First-principles data

Calculations on trigonal Cd<sub>2</sub>HgS<sub>3</sub> (space group P3m1) with vdW-DF3-opt1 yield a computed smallest valence-to-conduction band gap at the same k-point of 0.270 eV. With MACE-MPA-0 (machine-learned potential), we obtain for YRuGa5 (space group P4/mmm) a C<sub>44</sub> of 55.65 GPa, a ν<sub>H</sub> of 0.250, a polycrystalline longitudinal elastic wave velocity v<sub>l</sub> of 4.672 km/s, a transverse sound velocity v<sub>t</sub> of the polycrystalline aggregate of 2.698 km/s and a Θ<sub>D</sub> (elastic) of 334.8 K. With PBEsol+DMFT, we obtain for cubic RhPSe (space group P2<sub>1</sub>3) a largest paramagnetic-state d-shell local moment at long times of 0.032 μ_B and a largest instantaneous d-shell magnetic moment of 1.178 μ_B. Calculations on cubic Mg<sub>4</sub>P<sub>6</sub>Sb<sub>12</sub>S (space group I-43m) with PBEsol yield a cell volume per atom of 31.8 Å³ per atom. With r2SCAN, we obtain for trigonal CdSnTeO<sub>6</sub> (space group P312) a static ε<sub>r</sub> of 10.3. With HISS, we obtain for cubic ordered InP<sub>0.875</sub>As<sub>0.125</sub> (space group F-43m) a computed smallest valence-to-conduction band gap at the same k-point of 1.575 eV. Calculations on tetragonal Ba<sub>2</sub>Sc<sub>2</sub>P<sub>2</sub>N (space group I4/mmm) with HISS yield a DOS within ~0.2 eV of E<sub>F</sub> of 0.389 states/eV per atom. Calculations on orthorhombic K<sub>2</sub>CuAuO<sub>4</sub> (space group Amm2) with HSE06 (remark: without LO-TO splitting) yield a highest-frequency Γ mode without LO–TO splitting of 665 cm-1. Calculations on cubic Rb<sub>2</sub>CaMgF<sub>6</sub> (space group Fm-3m) (at 1.5 GPa) with r2SCAN yield a minimum optical phonon frequency ω<sub>min</sub> at the Γ point (imaginary modes negative) of 86.01 cm-1. With HSE06, we obtain for GaPS2Se2 (space group C2, monoclinic) a CBM effective mass of 0.76 m_0. With rSCAN, we obtain for gamma′-TiCo<sub>3</sub> (+1.5% biaxial strain in the (001) plane, other dimensions held) (remark: doubtful) a magnetization M of 0.69 Bohr magnetons per atom. When unstrained SiP (Cmc21) is measured, the band gap is 1.71 eV. With r²SCAN50, we obtain for trigonal SiP (space group P-3m1) (-1% biaxial strain in the (0001) plane) a computed energy band gap of 3.11 eV. Calculations on monoclinic PbMg<sub>2</sub>CdZn<sub>2</sub>Se<sub>6</sub> (space group Cm) with r2SCAN yield a CBM effective mass of 0.29 m_0. With PET-OMat-S+D3(BJ) (machine-learned potential), we obtain for tetragonal ordered Sc<sub>0.2</sub>In<sub>0.8</sub>N (space group I-4m2) a formation energy of -0.38 eV per atom. Calculations on YPdSi2 (space group R-3m) (on the lattice of YPdGe2) with r2SCAN yield an ab-plane electron-phonon resistivity at 300 K of 30.09 micro-ohm cm, a phonon-limited electrical resistivity ρ<sub>c</sub> at 300 K of 34.59 micro-ohm cm, a λ of 0.661 and an electronic MFP λ<sub>e</sub> (T = 300 K) of 5.965 nm. Calculations on tetragonal GeS<sub>2</sub> (space group I-42d) (+2.4% biaxial strain in the (110) plane, other dimensions held) with MACE-MPA-0 (machine-learned potential) (remark: without LO-TO splitting) yield a highest-frequency Γ mode without LO–TO splitting of 349 cm-1. Calculations on GaAlB2N4 (space group Pm) with HSE06 yield a computed energy band gap of 5.28 eV. Calculations on InAlGa2TeSe3 (space group Cm) (+0.8% biaxial strain in the (100) plane) with LDA yield a cell volume per atom of 26.8 Å³ per atom. Calculations on Cu2CoCrO4 (space group C2/m) (-1.2% biaxial strain in the (001) plane) with HSE06 yield a computed energy band gap of 2.68 eV. Calculations on trigonal TlGa<sub>3</sub>Al<sub>2</sub>Sb<sub>6</sub> (space group P3m1) with r²SCAN+rVV10 (remark: doubtful: it includes the strain energy of another functional's geometry) yield a formation energy of -0.12 eV per atom. With r2SCAN, we obtain for cubic Mn<sub>4</sub>Pt<sub>4</sub>BiSb<sub>3</sub> (space group P-43m) a C<sub>44</sub> of 40.82 GPa, a maximum spin magnetic moment on a single atom of 4.254 μ_B, a ν<sub>H</sub> of 0.368, a polycrystalline longitudinal elastic wave velocity v<sub>l</sub> of 3.830 km/s, a transverse sound velocity v<sub>t</sub> of the polycrystalline aggregate of 1.752 km/s and a Θ<sub>D</sub> (elastic) of 215.2 K. Calculations on rhombohedral Ba<sub>2</sub>IrCu (space group R3m) with r²SCAN+D3(BJ) (remark: doubtful) yield an average Fermi velocity of 2.800 10⁵ m/s. With PBEsol, we obtain for tetragonal Cu<sub>4</sub>BP (space group P4/mmm) (on the lattice of Ni4BP) a ρλ product along [001] of 6.587 10⁻¹⁶ Ω m². Calculations on orthorhombic AgCu<sub>2</sub>PS<sub>4</sub> (space group Pmn2<sub>1</sub>) (+1.6% uniaxial strain along [010]) with LDA yield a computed smallest valence-to-conduction band gap at the same k-point of 1.165 eV. Calculations on monoclinic Mo<sub>2</sub>TiSe<sub>6</sub> (space group C2/m) (on the lattice of Zr2TiSe6) with rVV10 yield a computed energy band gap of 0.00 eV. With AM05, we obtain for monoclinic CdZn<sub>3</sub>Se<sub>2</sub>Te<sub>2</sub> (space group Pm) a formation energy of -0.41 eV per atom. Calculations on monoclinic La<sub>2</sub>CoRh<sub>2</sub>Ni (space group C2/m) with PBEsol yield a cell volume per atom of 16.8 Å³ per atom. Calculations on Sr3CaTe4 (space group Cmmm) with SevenNet-0 (machine-learned potential) yield a cell volume per atom of 36.7 Å³ per atom. With PBEsol, we obtain for tetragonal Sr<sub>2</sub>IrZnC (space group P4/mmm) (remark: without LO-TO splitting) a highest-frequency Γ mode without LO–TO splitting of 733 cm-1. With PBEsol, we obtain for tetragonal HfZrSn (space group I4mm) (on the lattice of HfNbSn) an ab-plane electron-phonon resistivity at 300 K of 55.87 micro-ohm cm, a phonon-limited electrical resistivity ρ<sub>c</sub> at 300 K of 28.99 micro-ohm cm, a λ of 0.355 and an electronic MFP λ<sub>e</sub> (T = 300 K) of 6.266 nm. Calculations on rhombohedral CaNi<sub>4</sub>S<sub>8</sub> (space group R-3m) with r2SCAN yield a cell volume per atom of 19.6 Å³ per atom. Calculations on LiCuZn2 (space group Immm) with r2SCAN yield a λ of 0.348 and an electronic MFP λ<sub>e</sub> (T = 300 K) of 17.64 nm.